DFT results

Cd6 S2 Se3 Te1 [Cm, no. 8] by DFT-r2SCAN => vL (polycrystal) 3.679 km/s, transverse sound velocity vt of the polycrystalline aggregate 1.706 km/s, Debye temperature from elastic constants 186.9 K
Hg1 K2 Te1 [Fm3̄m, no. 225] by PET-OMat-S (machine-learned potential) => vL (polycrystal) 2.416 km/s, transverse sound velocity vt of the polycrystalline aggregate 1.422 km/s, Debye temperature from elastic constants 140.6 K
Cu1 Pd1 Zn4 [C2/m, no. 12] by DFT-PBEsol => vL (polycrystal) 4.506 km/s, transverse sound velocity vt of the polycrystalline aggregate 2.039 km/s, Debye temperature from elastic constants 289.0 K
pyrite-type PbO2 [Pa-3] by DFT-PBEsol => vL (polycrystal) 4.743 km/s, transverse sound velocity vt of the polycrystalline aggregate 2.410 km/s, Debye temperature from elastic constants 342.3 K
Ni2 Pd1 Pt1 Te8 [C2/m, no. 12] by rVV10 => vL (polycrystal) 3.351 km/s, transverse sound velocity vt of the polycrystalline aggregate 1.811 km/s, Debye temperature from elastic constants 205.2 K
NiS [Fm-3m] by DFT-PBEsol => vL (polycrystal) 6.208 km/s, transverse sound velocity vt of the polycrystalline aggregate 3.017 km/s, Debye temperature from elastic constants 433.7 K; vs measured: NiS (P63/mmc): Debye temperature 373 K (calorimetric, low-temperature heat capacity)
Sc4HfZrIn2 [I4/mmm] by DFT-PBEsol => vL (polycrystal) 4.626 km/s, transverse sound velocity vt of the polycrystalline aggregate 2.606 km/s, Debye temperature from elastic constants 307.4 K
iron monosilicide (FeSi) [Pm3̄m, no. 221] by DFT-PBEsol => vL (polycrystal) 7.930 km/s, transverse sound velocity vt of the polycrystalline aggregate 4.299 km/s, Debye temperature from elastic constants 658.4 K; vs measured: FeSi (ε, P213): Debye temperature 494 K (powder, 300 to 850 K, from temperature dependence of Mössbauer absorption area, Mössbauer f-factor)
Be6S5O [P31m] by rVV10 => vL (polycrystal) 9.113 km/s, transverse sound velocity vt of the polycrystalline aggregate 5.489 km/s, Debye temperature from elastic constants 766.2 K
Fe1 In1 Mn2 [P4/mmm, no. 123] by DFT-PBEsol => vL (polycrystal) 4.758 km/s, transverse sound velocity vt of the polycrystalline aggregate 2.675 km/s, Debye temperature from elastic constants 371.6 K
In1 Ni1 Ru1 Sc1 [F4̄3m, no. 216] by PET-OMat-S (machine-learned potential) => vL (polycrystal) 5.153 km/s, transverse sound velocity vt of the polycrystalline aggregate 2.711 km/s, Debye temperature from elastic constants 357.4 K
Co1 Fe2 Rh6 Zr3 [C2/m, no. 12] by DFT-PBEsol (remark: not the ground state) => vL (polycrystal) 5.404 km/s, transverse sound velocity vt of the polycrystalline aggregate 2.929 km/s, Debye temperature from elastic constants 399.7 K
Ag4 Al1 [C2/m, no. 12] by DFT-PBEsol => vL (polycrystal) 4.051 km/s, transverse sound velocity vt of the polycrystalline aggregate 1.657 km/s, Debye temperature from elastic constants 220.2 K
Cd1 Y2 Zn3 Zr2 [I4mm, no. 107] by DFT-PBEsol => vL (polycrystal) 4.399 km/s, transverse sound velocity vt of the polycrystalline aggregate 2.233 km/s, Debye temperature from elastic constants 272.2 K
Ga2 Mg1 Sr1 [Fm3̄m, no. 225] by DFT-PBEsol => vL (polycrystal) 3.549 km/s, transverse sound velocity vt of the polycrystalline aggregate 1.672 km/s, Debye temperature from elastic constants 197.5 K
Rb2Na4Ag2S3O [Pm] by DFT-PBEsol (remark: doubtful: it relaxed to a cell whose proportions differ from the given one's by over 8%) => vL (polycrystal) 2.856 km/s, transverse sound velocity vt of the polycrystalline aggregate 1.382 km/s, Debye temperature from elastic constants 155.0 K
ScZrRh2 [Fm-3m] by PET-OMAD-S (machine-learned potential) => vL (polycrystal) 4.825 km/s, transverse sound velocity vt of the polycrystalline aggregate 1.926 km/s, Debye temperature from elastic constants 254.0 K
TaMo2 [Cmcm] by DFT-PBEsol => vL (polycrystal) 5.593 km/s, transverse sound velocity vt of the polycrystalline aggregate 2.915 km/s, Debye temperature from elastic constants 385.3 K
Ga1 Si1 Sr1 [Pmmm, no. 47] by DFT-PBEsol => vL (polycrystal) 5.141 km/s, transverse sound velocity vt of the polycrystalline aggregate 3.165 km/s, Debye temperature from elastic constants 364.5 K
Mg1 Pd1 Sn1 [F4̄3m, no. 216] by PET-OMAD-S (machine-learned potential) => vL (polycrystal) 4.081 km/s, transverse sound velocity vt of the polycrystalline aggregate 1.841 km/s, Debye temperature from elastic constants 225.5 K
Ti6GaSi [Pm-3] by PET-OMat-S (machine-learned potential) => vL (polycrystal) 6.081 km/s, transverse sound velocity vt of the polycrystalline aggregate 3.255 km/s, Debye temperature from elastic constants 430.1 K
Ga1 O3 Y1 [R3c, no. 161] by DFT-r2SCAN => vL (polycrystal) 6.474 km/s, transverse sound velocity vt of the polycrystalline aggregate 3.552 km/s, Debye temperature from elastic constants 526.0 K
V6WGe [Pm-3] by PET-OMat-S (machine-learned potential) => vL (polycrystal) 5.743 km/s, transverse sound velocity vt of the polycrystalline aggregate 2.787 km/s, Debye temperature from elastic constants 387.6 K
C1 Nb1 Ta1 [Cm, no. 8] by DFT-PBEsol => vL (polycrystal) 6.293 km/s, transverse sound velocity vt of the polycrystalline aggregate 3.488 km/s, Debye temperature from elastic constants 483.8 K